Computed values

* cubic hafnium(IV) nitride: GGA-PBEsol E_form -1.7 eV/atom
* tetragonal Y₂NBi (space group P4/nmm): PET-OMAD-S (machine-learned potential) (remark: without LO-TO splitting) highest optical phonon frequency at Γ 502 cm^-1
* tetragonal IrAsO₄ (space group I4₁md): r2SCAN meta-GGA unit-cell parameter a 6.388 Å, cell length c 6.037 Å, crystallographic density D_x 8.928 g/cc, nearest-neighbor distance averaged over all atoms 1.871 Å, mean nearest-neighbour (NN) distance of arsenic for a coordination number of 6 1.896 Å
* trigonal ordered Cs₀.₅K₀.₅ZnP (space group P-3m1): r2SCAN meta-GGA mean atomic volume 26 Å^3/atom
* tetragonal Al₂BSb₃ (space group I-4m2): r2SCAN meta-GGA C33 117.2 GPa, C44 46.78 GPa, VRH Poisson's ratio 0.248, hardness (Vickers, empirical estimate) 5.965 GPa, speed of sound (longitudinal, polycrystalline) 5.039 km s⁻¹, aggregate shear-wave velocity V_S 2.916 km s⁻¹
* triclinic CsGeSe₃ (space group P-1): DSH theoretical minimum direct energy gap 2.976 eV
* tetragonal zinc gallium selenide (space group P-42m): HSE06 hybrid DFT mean atomic volume 24 Å^3/atom
* hexagonal YPt₆B₂ (space group P6/mmm): SevenNet-0 (machine-learned potential) C44 5.97 GPa, VRH Poisson's ratio 0.434
* rhombohedral Ga₄AlBN₆ (space group R3), +2% axial strain along [0001] at fixed cross-section: GGA-PBEsol (remark: without LO-TO splitting) highest optical phonon frequency at Γ 757 cm^-1
* monoclinic ordered Si₀.₅Sn₀.₅ (space group Cm), P = 3 GPa: r2SCAN meta-GGA unit-cell parameter a 13.84 Å, b 4.147 Å, cell length c 5.937 Å, crystallographic density D_x 4.733 g/cc, nearest-neighbor distance averaged over all atoms 2.458 Å
* rhombohedral Sc₂Rh₃Ge (space group R-3m): MACE-MPA-0 (machine-learned potential) (remark: without LO-TO splitting) highest optical phonon frequency at Γ 283 cm^-1
* rhombohedral Hf₂ZrC₂ (space group R-3m): DFT-LDA E_form -0.8 eV/atom
* triclinic Sr₄HfGe₃O₁₂ (space group P-1): r2SCAN meta-GGA ε(0) 24
* cubic Sc₃GeO (space group Pm-3m): DFT-LDA mean atomic volume 15 Å^3/atom
* orthorhombic HfSiGe₂O₈ (space group Cmm2): r2SCAN meta-GGA m_h* (harmonic average over directions) 1.635 m_e
* monoclinic ordered Ba₂Mg₀.₅Zn₁.₅Al (space group Cm): r2SCAN meta-GGA mean atomic volume 31 Å^3/atom
* tetragonal RhPt₂Sn (space group P4/mmm): GGA-PBEsol density of states within about 0.2 eV of the Fermi energy 0.627 states/eV per atom, Fermi-surface average of v_F 3.067 10⁵ m/s, G_VRH 95.41 GPa, E_VRH 251.9 GPa, C11 336.7 GPa, C12 189.9 GPa
* cubic SrLaAgGe (space group F-43m): r2SCAN meta-GGA theoretical E_g 0.0 eV
* orthorhombic Be₄SO₃ (space group Amm2), biaxially strained by +1% in the (001) plane: r2SCAN meta-GGA mean atomic volume 9 Å^3/atom
* GdGa3O6 (space group C2/m): GGA-PBEsol mean nearest-neighbour (NN) distance of gallium for a coordination number of 4 1.939 Å, mean nearest-neighbour (NN) distance of gadolinium for a coordination number of 4 2.259 Å
* Sb3GaSe3STe2 (space group Cm): PET-OMAD-S+D3(BJ) (machine-learned potential) G_VRH 15.93 GPa, E_VRH 38.50 GPa, largest normal-mode wavenumber at the simulation cell's Brillouin-zone center 246.6 cm^-1, VRH Poisson's ratio 0.209
* orthorhombic WMoRhRu (space group Pmmm): DFT-LDA theoretical E_g 0.0 eV
* tetragonal ordered Hf₀.₇₅Ti₀.₂₅C (space group I4/mmm): GGA-PBEsol mean atomic volume 12 Å^3/atom
* 1T-niobium ditelluride, uniaxially strained by -1.5% along [1-100]: vdW-DF-cx mean atomic volume 26 Å^3/atom; vs lab value: unstrained NbTe2 (C2/m): volume = 26.20 Å³/atom (diffraction)
* ScZrW4 (space group F-43m), -1.5% biaxial strain in the (111) plane: r2SCAN meta-GGA lowest optical phonon frequency at Γ (imaginary shown as negative) 134.7 cm^-1
* BaRh2Ga (space group R-3m): MS-PBEl theoretical E_g 0.0 eV
* 1T-palladium diselenide (space group P-3m1), +2% axial strain along [0001] at fixed cross-section: rev-vdW-DF2 (remark: without LO-TO splitting) highest optical phonon frequency at Γ 220 cm^-1; vs lab value: unstrained PdSe2 (orthorhombic puckered pentagonal layered, Pbca): highest zone-centre phonon = 271.5 cm⁻¹ (300 K, Raman)
* monoclinic SnCSi₆ (space group Cm): optB86b-vdW density of states within about 0.4 eV of the Fermi energy 0.155 states/eV per atom
* La4SnS3 (space group I4/mmm): DFT-LDA (remark: doubtful: it includes the strain energy of another functional's geometry) E_form -1.9 eV/atom
* cubic W₆PtAg (space group Pm-3): GGA-PBEsol mean atomic volume 16 Å^3/atom
* orthorhombic ordered In₀.₂₅Ga₀.₇₅P₀.₇₅As₀.₂₅ (space group Amm2), uniaxially strained by +1% along [001]: GGA-PBEsol strain energy 0.554 meV atom⁻¹, axial stress under uniaxial loading (tensile positive) 0.815 GPa
* orthorhombic Mg₂ZnSSe₂ (space group Imm2): evGW0@PBEsol theoretical E_g 3.7 eV